Task: estimate the HSE06+D3 result for ZnSe (R-3m).
Answer: crystal density 4.760 g/cm^3, nearest-neighbor distance averaged over all atoms 2.443 angstrom, lattice parameter along the a axis 4.044 angstrom, unit-cell parameter c 21.34 angstrom and ⟨dNN⟩ (Zn site, 4-fold coordination) 2.491 angstrom
In the lab, ZnSe (zincblende, F-43m) shows a density of 5.27 g/cm³.

Q: What does MACE-MPA-0 (machine-learned potential) give for CrMn3S6 (R-3)?
A: The bulk modulus K is 27 GPa.

Q: What does AK13 give for Be3ZnS2Te2 (P3m1)?
A: The calculated lowest direct bandgap is 2.048 eV.

Q: What does sX-LDA give for KLi2LaBr6 (R3)?
A: The calculated band gap Eg is 5.20 eV.

Task: estimate the WC result for KYIn2Cl6 (R3) (R3 order with 70% unlike pairs) (remark: doubtful: a label or description may not fit the structure that was computed).
Answer: calculated band gap Eg 3.36 eV

Task: estimate the r²SCAN result for PdNi3Si2 (P-6m2).
Answer: crystal density 8.019 g/cm^3, nearest-neighbor distance averaged over all atoms 2.349 angstrom, lattice parameter along the a axis 3.991 angstrom, unit-cell parameter c 5.084 angstrom and ⟨dNN⟩ (Pd site, 11-fold coordination) 2.540 angstrom

Q: What does rSCAN give for GaIn3N2Sb2 (Pm)?
A: The DOS within ~0.2 eV of EF is 0.266 states/eV per atom.

Task: estimate the r²SCAN result for Cs2Hg2S3 (C2/m).
Answer: formation energy -0.75 eV/atom

Q: What does GGA-PBEsol give for NiTaMo4 (Cmmm)?
A: The V/N is 15.0 Å³/atom.

Task: estimate the HSE result for Ti4IrNiAl6 (Imm2).
Answer: calculated band gap Eg 0.00 eV

Task: estimate the GGA-PBEsol result for Ca2ZrS2Se2 (I4/mmm).
Answer: V/N 25.1 Å³/atom

Task: estimate the r²SCAN result for MgHgGe2P4 (I-4).
Answer: conduction-band effective mass 0.13 m₀

Task: estimate the HSE result for SrPbO3 (Pm-3m).
Answer: formation energy -1.59 eV/atom
When SrPbO3 (Pnma) is measured, the formation enthalpy is -949.4 kJ/mol (powder, 298.15 K, isoperibol solution calorimetry in 6M HCl).

Task: estimate the r²SCAN+rVV10 result for TiNi2Al5 (P2/m).
Answer: formation energy -0.25 eV/atom

Q: What does GGA-PBEsol give for wurtzite CuH (+2.4% biaxial strain in the (0001) plane)?
A: The reciprocal of the direction-averaged inverse hole effective mass is 0.431 m₀, the E_strained − E_unstrained is 3.611 meV/atom and the average in-plane stress (σxx + σyy)/2 (tensile > 0) is 3.161 GPa.

Task: estimate the GGA-PBEsol result for Ti6Al2O (P-3m1).
Answer: formation energy -0.90 eV/atom

Task: estimate the v2-sregTM result for WCuAl (Imma).
Answer: DOS within ~0.2 eV of EF 0.323 states/eV per atom

Q: What does MS1 give for IF5 (Cmc21) (at 1 GPa)?
A: The calculated band gap Eg is 5.13 eV.

Task: estimate the optB88-vdW result for Pb4Sn2S3Se3 (Cm) (-0.5% biaxial strain in the (100) plane).
Answer: V/N 28.8 Å³/atom

Task: estimate the PET-OMat-S (machine-learned potential) result for Pt4PdCo7 (P-1).
Answer: V/N 13.0 Å³/atom

Task: estimate the AK13 result for RbK4CuBi2 (R-3m).
Answer: conduction-band effective mass 0.40 m₀

Q: What does MACE-MPA-0+D3(BJ) (machine-learned potential) give for Ba2SiO4 (P21/m) (-1.2% biaxial strain in the (100) plane)?
A: The V/N is 17.5 Å³/atom.
Measurements on unstrained Ba2SiO4 (Pnma) find a volume of 15.84 Å³/atom (diffraction).

Q: What does GGA-PBEsol give for Co3CuPtNi3 (Fmmm)?
A: The formation energy is 0.02 eV/atom.

Q: What does GGA-PBEsol give for USb (P63/mmc) (started as NiAs type)?
A: The crystal density is 10.62 g/cm^3, the nearest-neighbor distance averaged over all atoms is 3.050 angstrom, the lattice parameter along the a axis is 4.634 angstrom, the unit-cell parameter c is 6.051 angstrom and the minimum U–neighbor distance d_min is 3.026 angstrom.
Experiment gives USb (NaCl type, Fm-3m) a density of 9.98 g/cm³.